DFT results

At the r2SCAN meta-GGA level, the Co-Ni compound Co₂Ni₇ (space group No. 162) shows a spin polarization of the current (negative for minority spin) of 70 %, a smallest principal value of the plasma frequency tensor of 6.00 eV, a free-carrier plasma frequency along the direction where it is highest of 6.48 eV, a product of bulk resistivity and electron mean free path of 7.5 10⁻¹⁶ Ω m², a ρλ along the best axis of 6.8 10⁻¹⁶ Ω m² and a ρ0λ along the worst transport axis of 9.8 10⁻¹⁶ Ω m².
According to DFT-LDA, the Li-Ru-Al compound LiRu₃Al₄ (space group No. 47) has a bulk modulus K of 176 GPa.
At the HSE06+D3 level, Ag₂CdSiTe₄ (space group No. 121) shows a total magnetic moment per atom of 0.00 μB per atom.
At the r2SCAN meta-GGA level, AgCr(SO4)2 (space group C2/m) shows a bulk modulus K of 53 GPa.
According to r2SCAN meta-GGA, a (112̄0) slab of Mg-Zr-Ir compound Mg₂ZrIr₃ (space group No. 164) has a work function φ of 4.41 eV.
At the r2SCAN meta-GGA level, a (1 0 1̄) slab of Na₂Te₂O₅ (space group No. 15) shows an E_vac − E_VBM of 5.35 eV.
According to r2SCAN meta-GGA, the Mg-Co-Ni compound MgCoNi (space group No. 38) has a degree of elongation of the equilibrium particle shape of 1.05, a degree of flatness of the equilibrium particle shape of 1.02, an area-weighted mean surface energy from the Wulff construction of 1.719 J m⁻², an E_form (5 nm NP) of 0.105 eV atom⁻¹ and a sphericity of the equilibrium crystal shape of 0.96.
According to r2SCAN+rVV10, a neutral vacancy on the Cd sublattice (V_Cd) in SrCd₂As₂ (strontium cadmium arsenide) (space group No. 164) has a ΔM_tot per vacancy of 0.00 μ_B.
At the r2SCAN+rVV10 level, SrEuAs2 (space group P-62m) shows a heat of formation of -1.32 eV atom⁻¹.
According to r2SCAN meta-GGA, interstitial Li in Ba3Zr2O7 (space group I4/mmm) has a V(host + one Li atom) − V(host) of 7.6 Å3 and a change in the cell's net magnetic moment due to a single lithium interstitial of 0.00 μ_B.
At the r2SCAN meta-GGA level, Zn at an interstitial site (Znᵢ) in orthorhombic MgSiN₂ shows an E_bind (single Zn interstitial) of -7.19 eV, a voltage on addition of one Zn atom of -3.59 V, a V(host + one Zn atom) − V(host) of 18.2 Å3 and a change in the cell's net magnetic moment due to a single zinc interstitial of 0.00 μ_B.
At the r2SCAN meta-GGA level, the Nb-Re compound Nb₇Re (space group No. 139) shows a mass per unit volume of 9.94 g/cm3, an energy relative to competing phases of 7 meV per atom, a cohesive energy per atom of 6.69 eV atom⁻¹ and a DOS at EF of 1.04 per eV per atom.
Measurements on CuAl (C2/m) find a volume of 14.03 Å³/atom (diffraction). At the r2SCAN meta-GGA level, η2-CuAl (space group No. 12) shows a mean atomic volume of 13.7 Å³/atom.
At the r2SCAN meta-GGA level, the Li-Dy-Ir compound LiDy₂Ir₂ (space group No. 71) shows a bulk modulus K of 98 GPa.
At the r2SCAN meta-GGA level, the (111) surface of Mn2CoB2 (space group P4/mbm) shows an E_surf of 2.99 J m⁻².
At the r2SCAN meta-GGA level, the (001) surface of SrLa2Sc2O7 (space group I4/mmm) shows an E_surf of 1.04 J m⁻².
According to r2SCAN meta-GGA, the Ni-Cu-Sn compound Ni₄₇Cu₁₆Sn (space group No. 139) has a heat of formation of 0.06 eV atom⁻¹.
According to r2SCAN meta-GGA, the (203) surface of Nb3Mo2Ru (space group P4/mmm) has a work function φ of 3.90 eV.
At the r2SCAN meta-GGA level, the (001) surface of CeRuAl (space group Pnma) shows a work function φ of 3.14 eV.
According to r2SCAN meta-GGA, Sr2Ir3O8 (space group C2/m) has a heat of formation of -1.61 eV atom⁻¹.
At the r2SCAN meta-GGA level, BiGaTeO₆ (space group No. 149) shows a shear modulus G of 68 GPa and a Young's modulus (Y) of 178 GPa.
At the vdW-DF3-opt2 level, Bi2TeS2 (space group R3m) shows a mean atomic volume of 28.5 Å³/atom.
According to r2SCAN meta-GGA, a (1 0 1̄) slab of La₄AgTe₃ (lanthanum silver telluride) (space group No. 13) has an E_surf of 0.51 J m⁻².
According to r2SCAN+rVV10, hexagonal InGaO3 (space group P63/mmc) has an electron density-of-states effective mass of 0.23 mₑ, a valence-band DOS effective mass of 7.76 mₑ, a closest approach in energy of the next band to the lowest conduction band in the vicinity of the CBM of 1.93 eV, a smallest principal value of the conduction-band effective mass tensor of 0.22 mₑ, an electron effective mass in the heaviest direction of 0.23 mₑ and a splitting between the spin-up and spin-down conduction band minima of 0.00 eV.